crystal & symmetry & case & method & remark & result & experiment \\
\hline
CoNb & Pm$\bar{3}$m & - & PBEsol & - & calculated energy gap 0.00 eV & - \\
Ga5AlN5Sb & P3m1 & - & PBEsol & - & E$_{form}$ -0.55 eV/atom & - \\
CSi$_9$ & Imm2 & - & PET-OMAD-S (machine-learned potential) & - & cell volume per atom 17.6 Å3/atom & - \\
zinc-blende CdS & - & (110) plane strained biaxially by +0.75% & PBEsol & - & directionally averaged hole effective mass (harmonic mean) 0.269 mₑ; energy relative to the unstrained structure 0.573 meV per atom; direction-averaged in-plane stress σ$_{ip}$ (positive for tension) 0.683 GPa & unstrained CdS (P63mc): hole mass 0.8 m_e (density-of-states) \\
ordered In$_{0.75}$Ga$_{0.25}$Se$_{0.75}$S$_{0.25}$ & - & two-dimensional (2D) nanosheet, in-plane ε$_{xx}$ = ε$_{yy}$ = +2.4% & vdW-DF2 & doubtful & ionization energy 5.91 eV & - \\
WHfC$_2$ & R$\bar{3}$m & -1% [1$\bar{1}$00] uniaxial strain & PBE & - & a 3.152 Å; unit cell dimension c 15.64 Å; crystal density 14.21 g/cm^3; ⟨d$_{NN}$⟩ 2.218 Å; minimum first-shell distance around C 2.199 Å; d$_{max}$ from C to its first coordination shell 2.284 Å & - \\
TiTaMo6 & P4/mmm & +3% uniaxial strain along [100] & PBE & - & unit cell dimension c 6.327 Å; crystal density 10.30 g/cm^3; ⟨d$_{NN}$⟩ 2.718 Å; minimum first-shell distance around Ti 2.713 Å; d$_{max}$ from Ti to its first coordination shell 2.798 Å; mean strain normal to the load axis -0.952 % & - \\
otavite (CdCO$_3$) & - & - & PBE+D3 & - & calculated lowest direct bandgap 3.756 eV & - \\
Ti$_2$LaCsSe$_6$ & P$\bar{6}$m2 & - & PET-OMat-S (machine-learned potential) & - & cell volume per atom 25.4 Å3/atom & - \\
hexagonal MgB$_2$ & - & - & LDA & - & density of electronic states g(E) within roughly 0.2 eV on either side of the Fermi level 0.235 states/eV per atom; average Fermi velocity 8.324 10⁵ m/s & - \\
delta-WN & P-6m2 & -1.5% uniaxial strain along [11-20] & LDA & - & calculated energy gap 0.00 eV & - \\
L12-ordered PtFe$_3$ & - & +2% biaxial (001) strain at constant perpendicular cell length & PBEsol & - & density of electronic states g(E) within roughly 0.2 eV on either side of the Fermi level 1.097 states/eV per atom; average Fermi velocity 2.830 10⁵ m/s; spin polarization near the Fermi level -70.10 %; largest atomic spin magnetic moment 2.734 μB & unstrained PtFe3 (ordered fcc, Pm-3m): ordered moment 2.7 μB (for Fe) \\
AuNiMn$_2$ & P4/mmm & - & vdW-DF2 & - & net spin moment 2.09 μB/atom & - \\
IrRu$_2$TiO$_8$ & Pmmm & - & SevenNet-0 (machine-learned potential) & - & compression modulus 233 GPa & - \\
ZnSnSeTe & P3m1 & - & PET-MAD-S 1.6 (machine-learned potential) & - & cell volume per atom 33.2 Å3/atom & - \\
LiF$_2$H & R$\bar{3}$m & (0001) plane strained biaxially by +2% & GW (G0W0 from PBE) & - & calculated energy gap 12.28 eV & - \\
ordered AgIn$_{0.5}$Ga$_{0.5}$Te$_2$ & Fmm2 & - & LDA & - & cell volume per atom 30.5 Å3/atom & - \\
1T-TiSe$_2$ & - & (0001) plane strained biaxially by -1.5% & LDA & - & calculated energy gap 0.00 eV & unstrained TiSe2 (1T, normal state (1x1x1), P-3m1): band gap 0.08 eV (300 K, ARPES) \\
GaV$_6$Si & Pm$\bar{3}$ & - & MACE-MPA-0 (machine-learned potential) & - & cell volume per atom 13.1 Å3/atom & - \\
Bi$_6$YNa & P4/mmm & (001) plane strained biaxially by -3% & PBEsol & - & strain perpendicular to the (001) plane 3.995 % & - \\
CuAuGa2Se4 & I-4 & - & B3LYP & - & calculated energy gap 1.13 eV & - \\
rutile SnO$_2$ & P4$_2$/mnm & - & MACE-MPA-0 (machine-learned potential) & - & softest optical mode frequency at q = 0 (negative if unstable) 112.5 cm^-1 & - \\
CdPbSeTe & R3m & (10$\bar{1}$0) plane strained biaxially by -1.2% & PBE & - & energy relative to the unstrained structure 1.991 meV per atom; direction-averaged in-plane stress σ$_{ip}$ (positive for tension) -0.863 GPa & - \\
rock-salt ScN & - & (001) plane strained biaxially by +1.6% & SCAN & - & energy relative to the unstrained structure 6.054 meV per atom; direction-averaged in-plane stress σ$_{ip}$ (positive for tension) 6.494 GPa & - \\
δ′-NbN & P6$_3$/mmc & - & PBEsol & - & cell volume per atom 10.4 Å3/atom & volume 10.55 Å³/atom (diffraction) \\
AlBNP & P-6m2 & +1.5% shear strain between [1-100] and [11-20] & LDA & without LO-TO splitting & ω$_{max}$(Γ) 1056 cm^-1 & - \\
GeSi$_2$ & Cm & +1% [100] uniaxial strain & Tersoff (force field) & - & cell volume per atom 21.0 Å3/atom & - \\
Ta$_2$YLuO$_8$ & C2 & - & SevenNet-l3i5+D3(BJ) (machine-learned potential) & - & cell volume per atom 12.1 Å3/atom & - \\
Ir4GeSi3 & R3 & - & LDA & - & cell volume per atom 13.4 Å3/atom & - \\
GeSb$_2$Te$_4$ & - & two-dimensional (2D) nanosheet, in-plane ε$_{xx}$ = ε$_{yy}$ = +0.75% & MS2 & - & energy relative to the unstrained structure 0.711 meV per atom; average in-plane stress (tensile positive) 0.867 N/m & - \\
CrW$_2$Ta$_2$Ti & C2/m & - & PBEsol & without LO-TO splitting & ω$_{max}$(Γ) 413 cm^-1 & - \\
PbGe$_3$ & P3m1 & - & PBE & doubtful: it includes the strain energy of another functional's geometry & E$_{form}$ 0.21 eV/atom & - \\